DD-r2SCANH run on LaSeF [#186] finished: calculated band gap = 4.23 eV [lab value: LaSeF (P4/nmm): band gap = 2.3 eV (powder, diffuse reflectance)]